[PET-OMAD-S (machine-learned potential)] PdIn2Si2 in No. 164: shear modulus (Hill average) = 14.90 GPa, Young's modulus (Hill average) = 41.67 GPa, elastic constant C11 = 88.57 GPa, elastic constant C12 = 47.37 GPa, elastic constant C13 = 62.84 GPa, elastic constant C33 = 99.93 GPa
[PET-OMat-S (machine-learned potential)] Ag2GeWSe6 in R3: shear modulus (Hill average) = 9.18 GPa, Young's modulus (Hill average) = 25.72 GPa, elastic constant C11 = 79.66 GPa, elastic constant C12 = 44.28 GPa, elastic constant C13 = 25.11 GPa, elastic constant C33 = 56.89 GPa
[DFT-r2SCAN] rock-salt ScN in Fm-3m: shear modulus (Hill average) = 168.6 GPa, Young's modulus (Hill average) = 400.8 GPa, elastic constant C11 = 421.8 GPa, elastic constant C12 = 110.8 GPa, elastic constant C44 = 177.9 GPa
[PBE+D3(BJ)] Ga2TeSe in No. 160: shear modulus (Hill average) = 17.49 GPa, Young's modulus (Hill average) = 43.64 GPa, elastic constant C11 = 80.24 GPa, elastic constant C12 = 20.02 GPa, elastic constant C13 = 12.29 GPa
[PET-MAD-S 1.6 (machine-learned potential)] W4GaSe8 in No. 216: shear modulus (Hill average) = 48.74 GPa, Young's modulus (Hill average) = 124.8 GPa, elastic constant C11 = 149.0 GPa, elastic constant C12 = 67.76 GPa, elastic constant C44 = 55.07 GPa
[MACE-MPA-0 (machine-learned potential)] BaSrAl2As2 in No. 6: shear modulus (Hill average) = 19.90 GPa, Young's modulus (Hill average) = 51.75 GPa
[DFT-PBE] Cu2GaAlO4 in C2/m: shear modulus (Hill average) = 67.47 GPa, Young's modulus (Hill average) = 177.1 GPa, transverse speed of sound in a polycrystal = 3.501 km/s, elastic Debye temperature = 526.8 K
[SevenNet-0 (machine-learned potential)] InBP2 in No. 115: shear modulus (Hill average) = 15.09 GPa, Young's modulus (Hill average) = 42.50 GPa, elastic constant C11 = 110.2 GPa, elastic constant C12 = 34.79 GPa, elastic constant C13 = 86.34 GPa, elastic constant C33 = 145.2 GPa
[PET-OMAD-S (machine-learned potential)] HfZr2TiN4 in No. 74, Imma ordering, 62% unlike pairs: shear modulus (Hill average) = 140.2 GPa, Young's modulus (Hill average) = 352.5 GPa, highest zone-centre vibration of the computed cell = 582.5 cm⁻¹, energy relative to the Cmmm order = -5.689 meV/atom
[DFT-PBE] gray tin (Sn): shear modulus (Hill average) = 20.62 GPa, Young's modulus (Hill average) = 51.93 GPa, elastic constant C11 = 55.18 GPa, elastic constant C12 = 26.36 GPa, elastic constant C44 = 26.21 GPa, Poisson's ratio (Hill average) = 0.259 [lab value: C11 = 69 GPa (semiconducting form), C12 = 29.3 GPa (gray tin, 300 K), C44 = 36.2 GPa (gray tin, 300 K); Sn (I41/amd): Young's modulus = 55 GPa (298 K), Poisson's ratio = 0.34 (polycrystal, rolled); Sn (tetragonal, I41/amd): shear modulus = 18.4 GPa]
[PET-MAD-S 1.6 (machine-learned potential)] ZrTi3Si4 in No. 11: shear modulus (Hill average) = 92.69 GPa, Young's modulus (Hill average) = 226.2 GPa, Poisson's ratio (Hill average) = 0.220, longitudinal speed of sound in a polycrystal = 7.473 km/s, transverse speed of sound in a polycrystal = 4.477 km/s, elastic Debye temperature = 590.4 K
[PET-MAD-S 1.6 (machine-learned potential)] In2SbAs in No. 115: shear modulus (Hill average) = 23.37 GPa, Young's modulus (Hill average) = 60.55 GPa, elastic constant C11 = 86.90 GPa, elastic constant C12 = 22.84 GPa, elastic constant C13 = 39.09 GPa, elastic constant C33 = 67.93 GPa
[PET-OMat-S (machine-learned potential)] CuZn2AlSe4 in I-42m: shear modulus (Hill average) = 28.67 GPa, Young's modulus (Hill average) = 74.16 GPa, elastic constant C11 = 83.78 GPa, elastic constant C12 = 47.33 GPa, elastic constant C13 = 47.85 GPa, elastic constant C33 = 83.84 GPa
[optB88-vdW] rock-salt MgS: shear modulus (Hill average) = 60.46 GPa, Young's modulus (Hill average) = 142.8 GPa, elastic constant C11 = 152.5 GPa, elastic constant C12 = 35.73 GPa, elastic constant C44 = 61.90 GPa
[DFT-PBE] Cs2TlGaF6 in No. 225: shear modulus (Hill average) = 12.81 GPa, Young's modulus (Hill average) = 34.19 GPa, elastic constant C11 = 61.48 GPa, elastic constant C12 = 21.00 GPa, elastic constant C44 = 9.35 GPa
[DFT-PBEsol] GaAl5N6 in No. 6: shear modulus (Hill average) = 117.0 GPa, Young's modulus (Hill average) = 293.6 GPa, Poisson's ratio (Hill average) = 0.255, Vickers hardness (empirical estimate) = 17.66 GPa, longitudinal speed of sound in a polycrystal = 9.730 km/s
[optB88-vdW] B1 InN: shear modulus (Hill average) = 97.91 GPa, Young's modulus (Hill average) = 244.3 GPa, elastic constant C11 = 259.7 GPa, elastic constant C12 = 112.0 GPa, elastic constant C44 = 118.2 GPa
[SevenNet-0 (machine-learned potential)] NbSi7C8 in No. 156: shear modulus (Hill average) = 105.8 GPa, Young's modulus (Hill average) = 270.8 GPa, elastic constant C11 = 360.7 GPa, elastic constant C12 = 138.0 GPa, elastic constant C13 = 109.9 GPa, elastic constant C33 = 406.1 GPa
[SevenNet-0 (machine-learned potential)] BaSrPb2O6 in No. 65: shear modulus (Hill average) = 50.03 GPa, Young's modulus (Hill average) = 128.8 GPa, Poisson's ratio (Hill average) = 0.287, longitudinal speed of sound in a polycrystal = 4.682 km/s, transverse speed of sound in a polycrystal = 2.561 km/s, elastic Debye temperature = 337.4 K
[optB88-vdW] HgCd3S3Se in No. 156: shear modulus (Hill average) = 13.88 GPa, Young's modulus (Hill average) = 38.48 GPa, elastic constant C11 = 75.45 GPa, elastic constant C12 = 48.64 GPa, elastic constant C13 = 42.79 GPa, elastic constant C33 = 86.35 GPa
[SevenNet-l3i5 (machine-learned potential)] Nb2GeC in No. 156: shear modulus (Hill average) = 24.81 GPa, Young's modulus (Hill average) = 69.42 GPa, elastic constant C11 = 138.8 GPa, elastic constant C12 = 66.50 GPa, elastic constant C13 = 113.9 GPa, elastic constant C33 = 281.6 GPa
[DFT (LDA)] wurtzite SiGe in No. 186: shear modulus (Hill average) = 58.28 GPa, Young's modulus (Hill average) = 142.6 GPa, energy relative to the P3m1 structure = 13.36 meV/atom
[DFT-PBEsol] TlI in Fm-3m: shear modulus (Hill average) = 7.40 GPa, Young's modulus (Hill average) = 19.55 GPa, elastic constant C11 = 47.42 GPa, elastic constant C12 = 3.68 GPa, elastic constant C44 = 2.83 GPa
[DFT-PBEsol] Zn4GeSiO8 in No. 82: shear modulus (Hill average) = 40.98 GPa, Young's modulus (Hill average) = 111.3 GPa, elastic constant C11 = 160.8 GPa, elastic constant C12 = 115.6 GPa, elastic constant C13 = 113.3 GPa
[DFT (LDA)] Se in No. 152: shear modulus (Hill average) = 25.34 GPa, Young's modulus (Hill average) = 62.52 GPa, elastic constant C11 = 52.49 GPa, elastic constant C12 = 15.20 GPa, elastic constant C13 = 36.61 GPa [lab value: shear modulus = 9 GPa, Young's modulus = 23.4 GPa (trigonal, isotropic value calculated from elastic data), C11 = 19.8 GPa (single crystal), C12 = 6.6 GPa (single crystal), C13 = 20.2 GPa (at room temperature, on a single crystal)]
[SCAN] alpha-CaF2: shear modulus (Hill average) = 45.26 GPa, Young's modulus (Hill average) = 117.3 GPa, elastic constant C11 = 176.3 GPa, elastic constant C12 = 55.59 GPa, elastic constant C44 = 37.28 GPa [lab value: shear modulus = 42 GPa (polycrystal), Young's modulus = 98.6 GPa (polycrystal, hot-pressed), C11 = 165 GPa (293 K), C12 = 46.75 GPa, C44 = 33.8 GPa (298 K, ultrasonic pulse superposition)]
[PET-OMat-S (machine-learned potential)] Ag2Cu3NiSn2 in Pm: shear modulus (Hill average) = 25.67 GPa, Young's modulus (Hill average) = 70.81 GPa
[CHGNet 0.3.0 (machine-learned potential)] L12 PdAu3 in No. 221: shear modulus (Hill average) = 13.75 GPa, Young's modulus (Hill average) = 39.99 GPa, elastic constant C11 = 155.0 GPa, elastic constant C12 = 141.1 GPa, elastic constant C44 = 21.66 GPa, Poisson's ratio (Hill average) = 0.454
[PET-OMat-S (machine-learned potential)] SrZn2Ag in P4/mmm: shear modulus (Hill average) = 22.27 GPa, Young's modulus (Hill average) = 56.66 GPa, elastic constant C11 = 61.83 GPa, elastic constant C12 = 26.00 GPa, elastic constant C13 = 28.65 GPa, elastic constant C33 = 89.16 GPa
[MACE-MPA-0 (machine-learned potential)] B4Al2Sb2PN3 in No. 6: shear modulus (Hill average) = 24.33 GPa, Young's modulus (Hill average) = 62.36 GPa
[PET-MAD-S 1.6 (machine-learned potential)] InScN2 in No. 123: shear modulus (Hill average) = 125.4 GPa, Young's modulus (Hill average) = 310.0 GPa, elastic constant C11 = 391.4 GPa, elastic constant C12 = 76.32 GPa, elastic constant C13 = 125.5 GPa, elastic constant C33 = 324.8 GPa
[DFT-PBEsol] Mg2TiSiO6 in No. 8: shear modulus (Hill average) = 62.19 GPa, Young's modulus (Hill average) = 158.5 GPa, Poisson's ratio (Hill average) = 0.274, longitudinal speed of sound in a polycrystal = 7.688 km/s, transverse speed of sound in a polycrystal = 4.287 km/s